When Mn₂BiBr (space group P3m1) is calculated with PBE (remark: doubtful), the ΔEf is 0.18 eV/atom. We ran r2SCAN+rVV10 on MgCu2-type ZrFe₂ and found that its DOS near EF (about ±0.2 eV) is 0.535 states/eV per atom, its degree of spin polarisation around EF is 0.69 % and its maximum spin magnetic moment on a single atom is 2.274 Bohr magnetons. In the lab, it shows an ordered moment of 1.56 μB (MgCu2 type, for Fe). When Na₂TaBiO₆ (space group Fm3̄m) (at 12 GPa) is calculated with PBEsol, the a-axis length is 7.896 Å, the density is 7.176 g cm⁻³, the mean NN distance is 2.112 Å and the average Bi-site bond length (6 nearest neighbors) is 2.017 Å. We ran PBEsol on B4N2AsP (space group P1) (+1% uniaxial strain along [001]) and found that its atomic volume is 10.1 A^3/atom. We ran MACE-MPA-0 (machine-learned potential) on TiTaO4 (space group P-421m) (-2.25% biaxial strain in the (001) plane) and found that its E_strained − E_unstrained is 10.63 meV/atom and its half-trace of the in-plane stress tensor (compression negative) is -6.712 GPa. We ran rev-vdW-DF2 on Fe₂PCl (space group P4mm) (in the Mn₂PCl lattice) and found that its mean NN distance is 2.262 Å and its average Fe-site bond length (4 nearest neighbors) is 2.274 Å. When RuCoNiAl₆ (space group P3m1) is calculated with PBEsol, the a-axis length is 4.014 Å, the unit-cell edge length c is 9.892 Å, the density is 4.579 g cm⁻³ and the mean NN distance is 2.435 Å. When MoRu2Al (space group Fm-3m) (at 6 GPa) is calculated with PET-OMat-S (machine-learned potential) (remark: without LO-TO splitting), the highest Γ-point phonon frequency is 315 1/cm. When SiS₂ (space group P6₂22) is calculated with PBEsol, the ΔEf is -0.42 eV/atom. In the lab, SiS2 (Ibam) shows a formation enthalpy of -250 kJ/mol (298 K, thermochemical tables). We ran optB88-vdW on W2S3Se (space group P3m1) and found that its atomic volume is 19.2 A^3/atom. We ran PBE+D3(BJ) on CuSe (space group P4/nmm) (+1.6% uniaxial strain along [110]) and found that its DOS near EF (about ±0.2 eV) is 0.690 states/eV per atom, its average Fermi velocity is 4.619 10⁵ m/s, its E_strained − E_unstrained is 0.746 meV/atom and its stress along the uniaxial loading direction (positive for tension) is 0.942 GPa. When L12 FePt3 (space group Pm-3m) is calculated with PBEsol (remark: not the ground state), the bulk modulus K is 259 GPa.